DFT results

trigonal Cd$_4$Hg$_2$STe$_5$ (space group P3m1, No. 156) | AM05 | volume 33 Å³/atom
rhombohedral Y$_2$InO (space group R$\bar{3}$m, No. 166) | DFT-r2SCAN | volume 21 Å³/atom
Na2GeMoN4 (space group I-4), -0.8% uniaxial strain along [001] | DFT-PBEsol | volume 14 Å³/atom
cubic Ta$_3$NbCo$_4$Si$_4$ (space group P$\bar{4}$3m, No. 215) | DFT-HSE06 | volume 14 Å³/atom
La2Ag3Cu (space group Cm) | DFT-PBEsol | volume 22 Å³/atom
D03 Cu$_3$Al, ε$_{biax}$ = +1% in the (111) plane | DFT-HSE06 | volume 13 Å³/atom
monoclinic SrIn$_2$I$_4$ (space group C2/m, No. 12) | r2SCAN+rVV10 | volume 42 Å³/atom
CoCu2In2 (space group P3m1), at 16 GPa | DFT (LDA) | volume 14 Å³/atom
C15 NbCo$_2$ (space group Fd$\bar{3}$m, No. 227), ε$_{biax}$ = +1% in the (001) plane | DFT-PBEsol | volume 12 Å³/atom; vs experiment: unstrained NbCo2 (Fd-3m): volume 12.95 Å³/atom (diffraction)
tetragonal GeSe$_2$ (space group P4$_1$2$_1$2, No. 92) | DFT (LDA) | volume 25 Å³/atom
trigonal ZnS (space group P3m1, No. 156), ε$_{biax}$ = +1% in the (10$\bar{1}$0) plane | Stillinger-Weber (force field) | volume 20 Å³/atom; vs experiment: unstrained ZnS (16-layer polytype, P63mc): volume 19.78 Å³/atom (diffraction)
cubic Cs$_2$AgYCl$_6$ (space group Fm$\bar{3}$m, No. 225) | PET-OMat-S (machine-learned potential) | volume 32 Å³/atom